DFT results

Compound & Symmetry & System & Functional & Result & measured \\
\hline
tetragonal NdPd2As2 & #139 & - & r2SCAN meta-GGA & volumetric mass density 8.83 g/cm^3; E$_{hull}$ (compound itself excluded from the hull) 36 meV per atom; density of states at the Fermi energy 0.28 per eV per atom & - \\
AlGe & P2$_1$/c & - & r2SCAN meta-GGA & enthalpy of formation 0.03 eV/atom & - \\
LiHgAsO$_4$ & I$\bar{4}$ & (100) face & r2SCAN meta-GGA & IP 7.75 eV & - \\
ScCu$_4$Al & Cmmm & (100) face & r2SCAN meta-GGA & surface energy γ 1.62 J m-2 & - \\
NpNbO4 & C2/c & - & HSE06, on the structure from r2SCAN, of the electrons alone, at long wavelengths & n$_{max}$ − n$_{min}$ 0.239; real part of the refractive index 2.390 & - \\
Rb3Au7 & Cmmm & (010) surface & r2SCAN meta-GGA & surface energy γ 0.48 J m-2 & - \\
NaSrFeF$_6$ & P2$_1$2$_1$2$_1$ & - & GGA-PBEsol & shear elastic modulus 18 GPa; Young's modulus 48 GPa & - \\
Fe$_2$NiB & I$\bar{4}$ & (110) face & r2SCAN meta-GGA & work function Φ 4.51 eV & - \\
Mg$_5$Ga$_2$ & Ibam & - & r2SCAN meta-GGA & volume 20.1 Å³ per atom & volume 20.68 Å³/atom (diffraction) \\
wolframite-type ScNbO$_4$ & P2/c & - & G0W0 from r2SCAN, before the exciton & theoretical fundamental gap from G0W0 without electron–hole interaction 5.48 eV & - \\
rock-salt ScS & Fm-3m & - & r2SCAN meta-GGA & surface energy γ of the lowest-energy face in its most stable termination 0.58 J m-2; Φ (lowest-energy face, lowest-energy termination) 2.76 eV & - \\
FeCo8 & I4/mmm & - & r2SCAN meta-GGA & elongation of the equilibrium morphology 1.04; flatness of the Wulff construction 1; area fraction of the dominant facet family in the Wulff shape 43 %; weighted surface energy γ̄ (Wulff shape) 2.53 J m-2; nanoparticle formation energy (size 5 nm) 0.211 eV/atom; sphericity Ψ of the equilibrium particle shape 0.96 & - \\
TlZnAsO4 & P21 & - & HSE06 hybrid DFT & theoretical smallest direct band-gap energy E$_g$,dir 4.90 eV; theoretical band gap with SOC 4.63 eV; volumetric mass density 5.81 g/cm^3; E$_{hull}$ (compound itself excluded from the hull) -32 meV per atom & - \\
Be$_{15}$CdSi$_{16}$As$_{32}$ & I$\bar{4}$ & - & r2SCANh & total magnetic moment per atom 0.00 Bohr magnetons per atom & - \\
KSrCeBiO$_6$ & P$\bar{1}$ & neutral vacant bismuth site, in the bismuth-rich limit & r2SCAN meta-GGA & E$_{form}$ 8.05 eV & - \\
Ca$_{16}$N$_8$TeF$_7$ & P$\bar{1}$ & - & HSE06 hybrid DFT & enthalpy of formation -1.87 eV/atom & - \\